DFT results

[HSE06 hybrid DFT] LiNbF6 (space group R-3): computed direct band gap = 7.66 eV, computed band gap including spin-orbit coupling = 7.58 eV
[HSE06 hybrid DFT] PmTeCl (space group P4/nmm, tetragonal) (remark: 4f levels left out): computed direct band gap = 1.01 eV, computed band gap including spin-orbit coupling = 0.70 eV, computed Eg^dir (with SOC) = 0.70 eV
[r2SCAN+U] Cu2(SeO3)2·H2O (space group P21/c): computed direct band gap = 2.28 eV
[HSE06 hybrid DFT] elemental selenium (space group Cc, monoclinic): computed direct band gap = 1.37 eV, computed band gap including spin-orbit coupling = 1.26 eV; vs observed: Se (P3121): band gap 1.8 eV (298 K); Se (P3221): smallest direct gap 1.95 eV (at an unstated temperature)
[HSE06 hybrid DFT] HgNpSnI6 (space group P312, trigonal): computed direct band gap = 0.50 eV
[r2SCAN meta-GGA] potassium octafluororhenate(VI) (space group Pnma, orthorhombic): computed direct band gap = 2.62 eV, computed band gap including spin-orbit coupling = 1.73 eV
[HSE06 hybrid DFT] Li2LaInO4 (space group I-42m): computed direct band gap = 4.72 eV, computed band gap including spin-orbit coupling = 4.62 eV
[GW (G₀W₀@r2SCAN)] Y3IrO6 (space group R-3): computed direct band gap = 4.05 eV, spectral weight of the quasiparticle peak at the VBM = 0.76, CBM quasiparticle weight Z = 0.79, computed band gap including spin-orbit coupling = 3.85 eV, computed Eg^dir (with SOC) = 3.85 eV
[HSE06 hybrid DFT] RbNiRhCl6 (space group P312, trigonal): computed direct band gap = 3.63 eV
[HSE06 hybrid DFT] CdTeAt (space group C2/m, monoclinic): computed direct band gap = 1.81 eV, computed band gap including spin-orbit coupling = 1.33 eV, computed Eg^dir (with SOC) = 1.44 eV
[HSE06 hybrid DFT] Rb2InP (space group Amm2, orthorhombic): computed direct band gap = 0.74 eV, computed band gap including spin-orbit coupling = 0.69 eV
[HSE06 hybrid DFT] Rb3HoY2Se6 (space group C2/m, monoclinic) (remark: 4f levels left out): computed direct band gap = 3.27 eV
[HSE06 hybrid DFT] K2Hf3OF12 (space group R-3m): computed direct band gap = 8.53 eV, computed band gap including spin-orbit coupling = 8.49 eV, computed Eg^dir (with SOC) = 8.49 eV
[HSE06 hybrid DFT] CeAsP4 (space group P21/m, monoclinic): computed direct band gap = 1.41 eV
[HSE06 hybrid DFT] Hg9(AsO4)4 (space group R3c, rhombohedral): computed direct band gap = 3.09 eV, computed band gap including spin-orbit coupling = 3.07 eV, computed Eg^dir (with SOC) = 3.08 eV
[HSE06 hybrid DFT] CmBr2F (space group R3m): computed direct band gap = 4.85 eV, computed band gap including spin-orbit coupling = 4.31 eV